First-principles data

When a sheet of InBr is calculated with PW91, the ionization potential (IP) is 4.9 eV.
We ran WC on magnetite (ferrosoferric oxide) and found that its density of states within about 0.4 eV of the Fermi energy is 0.488 states/eV per atom, its spin polarization near E_F is -65.61 % and its maximum site-projected spin moment is 3.368 μB. Experimentally, Fe3O4 (Fd-3m) has an ordered moment of 4 μB (powder, for Fe, 298 K, A (tetrahedral) site, room temperature uncertain).
We ran PET-OMAD-S (machine-learned potential) on yttrium scandium gallium nitride (Y2ScGaN4) (No. 166) and found that its B_0 is 180 GPa.
We ran optB88-vdW on niobium tungsten molybdenum sulfide (NbWMoS6) (No. 8) ((100) biaxial strain, ε_∥ = +2%, ε_⊥ = 0) and found that its density of states within about 0.2 eV of the Fermi energy is 0.313 states/eV per atom, its energy relative to the unstrained structure is 8.655 meV atom⁻¹ and its average of the two in-plane principal stresses (tension taken as positive) is 3.572 GPa.
We ran PW91 on intermetallic TiWRh4 (No. 216) and found that its density of states within about 0.2 eV of the Fermi energy is 1.571 states/eV per atom.
We ran r2SCAN on BaAg2Ga (R-3m) (+1.5% biaxial strain in the (0001) plane) and found that its density of states within about 0.2 eV of the Fermi energy is 0.543 states/eV per atom.
We ran PBEsol on AlCdGa3MgO8 (No. 160) (remark: doubtful) and found that its hole eff. mass (directional harmonic avg.) is 1.117 mₑ.
We ran PET-OMAD-S (machine-learned potential) on Ge2Si4C (Cm) (-1% biaxial strain in the (010) plane) and found that its mean atomic volume is 17 Å3/atom.
When potassium lithium niobium oxide (KLiNb2O6) (No. 5) is calculated with PBEsol, the mean atomic volume is 14 Å3/atom.
When tantalum(V) oxide (Ta2O5) (No. 65) (uniaxially strained by +1.5% along [001]) is calculated with PBE, the mean atomic volume is 14 Å3/atom. Experiment gives unstrained Ta2O5 (Pmmm) a volume of 12.73 Å³/atom (diffraction).
We ran PBE on SnWO5 (I4mm) (at 3 GPa) and found that its mean atomic volume is 19 Å3/atom.
When Mn4Hg3Pd (Im-3m) is calculated with r2SCAN, the maximum site-projected spin moment is 3.986 μB.